* CsCl-type ScCd: DFT (PBEsol) elastic constant C44 63.75 GPa, Poisson's ratio (Hill average) 0.294, longitudinal speed of sound in a polycrystal 4.505 km/s, transverse speed of sound in a polycrystal 2.433 km/s, elastic Debye temperature 292.2 K
* AgCuAl2 in P4/mmm: MACE-MPA-0 (machine-learned potential) elastic constant C44 16.39 GPa, Poisson's ratio (Hill average) 0.390, longitudinal speed of sound in a polycrystal 4.554 km/s, transverse speed of sound in a polycrystal 1.933 km/s, elastic Debye temperature 263.5 K
* B2 RuAl: DFT (PBE) elastic constant C44 125.9 GPa, Poisson's ratio (Hill average) 0.278, longitudinal speed of sound in a polycrystal 6.643 km/s, transverse speed of sound in a polycrystal 3.684 km/s, elastic Debye temperature 512.0 K [lab value: Poisson's ratio 0.28 (polycrystal, experimental column of Table 8)]
* ordered BaTi0.5Zr0.5O3 in P4/mmm, cell parameters taken from Ba2HfZrO6: SevenNet-l3i5 (machine-learned potential) elastic constant C44 84.08 GPa, Poisson's ratio (Hill average) 0.234, longitudinal speed of sound in a polycrystal 6.443 km/s, transverse speed of sound in a polycrystal 3.798 km/s, elastic Debye temperature 506.5 K
* Pt in Fm-3m: TPSS elastic constant C44 72.61 GPa, Poisson's ratio (Hill average) 0.398, longitudinal speed of sound in a polycrystal 4.086 km/s, transverse speed of sound in a polycrystal 1.685 km/s, elastic Debye temperature 228.4 K [lab value: C44 76.5 GPa (fcc), Poisson's ratio 0.38 (293 K), longitudinal speed of sound 4.08 km/s (ultrasonic), transverse speed of sound 1.67 km/s (298 K), Debye temperature 233 K (calorimetric)]
* CdCrTe2 in R3m: PET-OMat-S (machine-learned potential) elastic constant C44 7.41 GPa, Poisson's ratio (Hill average) 0.402, longitudinal speed of sound in a polycrystal 3.045 km/s, transverse speed of sound in a polycrystal 1.232 km/s, elastic Debye temperature 129.2 K
* Hf6FeTeS in P-6: PET-OMat-S (machine-learned potential) elastic constant C44 71.21 GPa, Poisson's ratio (Hill average) 0.304, longitudinal speed of sound in a polycrystal 3.918 km/s, transverse speed of sound in a polycrystal 2.080 km/s, elastic Debye temperature 258.2 K
* AlCu in P4/mmm: PET-OMAD-S (machine-learned potential) elastic constant C44 45.22 GPa
* FePt4Ni3 in P4mm: EAM (force field) elastic constant C44 93.00 GPa, Poisson's ratio (Hill average) 0.375, longitudinal speed of sound in a polycrystal 4.201 km/s, transverse speed of sound in a polycrystal 1.878 km/s, elastic Debye temperature 270.6 K
* LaScAl2O6 in R3: MACE-MPA-0+D3(BJ) (machine-learned potential) elastic constant C44 94.59 GPa, Poisson's ratio (Hill average) 0.256, longitudinal speed of sound in a polycrystal 7.888 km/s, transverse speed of sound in a polycrystal 4.521 km/s, elastic Debye temperature 683.5 K
* Al2PAs in R3m: GFN1-xTB (tight binding) elastic constant C44 27.78 GPa, Poisson's ratio (Hill average) 0.294, Vickers hardness (empirical estimate) 4.927 GPa, longitudinal speed of sound in a polycrystal 6.020 km/s, transverse speed of sound in a polycrystal 3.251 km/s, elastic Debye temperature 388.5 K
* Ta2HfNbCo6Ge2 in P3m1: MACE-MPA-0 (machine-learned potential) elastic constant C44 64.64 GPa